DFT results

DFT (PBEsol) run on ordered Mg0.5Zn0.5O (space group Ima2), neutral vacant O site (next to 2 Mg and 2 Zn), supercell size: 32 atoms finished: mean outward shift of the defect site's first shell of neighbours = -0.091 Å, largest shift of a host atom = 0.271 Å
DFT (LDA) run on Li (space group Fm-3m), (001) surface, 8.6 Å film finished: surface energy = 0.62 J/m2
HSE06@PBE run on CaZnF4(001) surface (space group I41/a), 11.2 Å slab finished: calculated smallest direct gap = 7.315 eV
DFT (r2SCAN) run on Li2CdSnS4 (space group Pmn21) finished: mean electron effective mass = 0.29 m_e
DFT (r2SCAN) run on CaGa2 (space group P63/mmc) finished: lattice constant a = 4.443 Å, lattice constant c = 7.366 Å, density = 4.735 g/cm³, mean distance to the nearest neighbour = 2.757 Å, shortest distance between two atoms = 2.644 Å; vs lab value: a = 4.471, c = 7.392 Å (Guinier powder XRD)
DFT (r2SCAN) run on ilmenite-type MnSnO3 (space group R-3), Nb substituting for Sn, 1 in 8 (remark: doubtful) finished: net spin moment of the cell = 0.926 μB
DFT (PBE) run on LuRu3B2 (space group P6/mmm) finished: density of states within about 0.4 eV of the Fermi level = 0.653 states/eV per atom
hybrid DFT (HSE06) run on CdCl2 (cadmium chloride) (space group R-3m), sheet, 2-layer slab finished: ionization energy = 8.87 eV
DFT (PBEsol) run on SnGeSi (space group C2/m) finished: volume = 25.3 Å³/atom
HSE06@PBE run on monoclinic gallium telluride (space group C2/m), sheet, 1L finished: calculated band gap = 2.00 eV; vs lab value: GaTe (C2/m): band gap = 1.67 eV (nanostructure, 4 layers, room-temperature photoluminescence peak)
DFT (PBE) run on Ga2PSb (space group R3m), neutral Sb-on-P antisite, 28-atom cell finished: density of states within about 0.4 eV of the Fermi level = 0.048 states/eV per atom
DFT (PBEsol) run on HfTiSi4 (space group Amm2) finished: density of states within about 0.2 eV of the Fermi level = 0.241 states/eV per atom
LAK run on SnPbS2 (space group P4/mmm), (110) surface, 8.8 Å film finished: electron affinity = 3.20 eV
DFT (PBEsol) run on SrAl4 (space group I4/mmm), Ca substituting for Sr, 1 in 5 finished: density of states within about 0.4 eV of the Fermi level = 0.301 states/eV per atom
DFT (PBE) run on ordered Cd0.5Hg0.5S0.5Te0.5(11-20) surface (space group P3m1), 8.7 Å slab finished: electron affinity = 4.20 eV
DFT (PBEsol) run on rock-salt SnAs (space group Fm-3m), (001) surface, 17.1 Å film (remark: doubtful) finished: surface energy = 0.53 J/m2
DFT (PBEsol) run on Ga3P2As (space group P3m1) finished: volume = 20.9 Å³/atom
DFT (PBEsol) run on ordered Cs0.75Rb0.25H (space group Pm-3m) finished: hole mass (harmonic mean over directions) = 0.602 m_e, shear modulus (Hill average) = 7.73 GPa, Young's modulus (Hill average) = 18.65 GPa, highest zone-centre vibration of the computed cell = 522.9 cm⁻¹, energy of mixing from RbH and CsH in the Fm-3m structure = 7.860 meV/atom, Poisson's ratio (Hill average) = 0.206
DFT (PBEsol) run on Ta2SiGe (space group Pmmm) finished: density of states within about 0.4 eV of the Fermi level = 0.445 states/eV per atom
DFT (PBE) run on Ta (tantalum) (space group Im-3m) finished: volume = 18.3 Å³/atom; vs lab value: volume = 18.01 Å³/atom (diffraction)
optB88-vdW run on TiSSe (space group P63mc), sheet, 4-layer slab finished: density of states within about 0.2 eV of the Fermi level = 0.194 states/eV per atom
DFT (r2SCAN) run on MgSnSiO5 (space group Amm2) (remark: doubtful) finished: hole mass (harmonic mean over directions) = 2.703 m_e
DFT (PBE) run on β-tin(110) surface (space group I41/amd), 6.3 Å slab finished: work function = 4.03 eV; vs lab value: Sn (I41/amd): work function = 4.38 eV (clean surface in vacuum)
DFT (r2SCAN) run on InAl2P2As(11-20) surface (space group P3m1), 10.0 Å slab finished: calculated band gap = 1.29 eV